[HSE06@PBE] Zr2AlKO6 [Pmmm]: calculated smallest direct gap = 4.028 eV
[HSE06] TaLuN2O [P4mm], at 10 GPa: calculated smallest direct gap = 2.266 eV, hole mass (harmonic mean over directions) = 0.455 m_e, shear modulus (Hill average) = 52.31 GPa, Young's modulus (Hill average) = 143.6 GPa, elastic constant C11 = 344.1 GPa, elastic constant C12 = 151.0 GPa
[vdW-DF-C09] ZrHfSe4 [P2/m], lattice fixed to that of ZrTiSe4 (remark: doubtful: the gap is so narrow that the bands may be crossed or inverted): calculated smallest direct gap = 0.337 eV
[HSE06] CoAgS2 [P63/mmc]: calculated smallest direct gap = 2.317 eV, median energy of the optical transitions = 4.490 eV
[DD-r2SCANH] SrTlO6I [P312], -3% uniaxial strain along [1-100], other dimensions held: calculated smallest direct gap = 4.853 eV
[sX-LDA] C6H16Ga2Cl4N2 [P-1]: calculated smallest direct gap = 5.936 eV
[r2SCANh] Sr3SiO [Pnma], shear strain of +2.25% between the [100] and [010] directions: calculated smallest direct gap = 0.976 eV [experimental value: Sr3SiO (Pnma): optical gap = 0.84 eV (from a Tauc plot for a direct gap, at room temperature, by diffuse reflectance, on a pressed powder)]
[HSE06] AgRb5As2 [R-3m]: calculated smallest direct gap = 1.314 eV, hole mass (harmonic mean over directions) = 1.219 m_e
[HSE06@PBE] W2S3Se [Cm], under biaxial strain of +2.4% in the (100) plane: calculated smallest direct gap = 1.903 eV
[HSE06] scheelite WSrO4, +3% uniaxial deformation along [110]: calculated smallest direct gap = 6.030 eV, energy relative to the unstrained cell = 3.398 meV/atom, uniaxial stress, positive in tension = 2.426 GPa
[DD-RSH-CAM] HfSSe [P63mc]: calculated smallest direct gap = 2.341 eV
[HSE06+D3(BJ)] 1T-HfS2 [P-3m1]: calculated smallest direct gap = 2.783 eV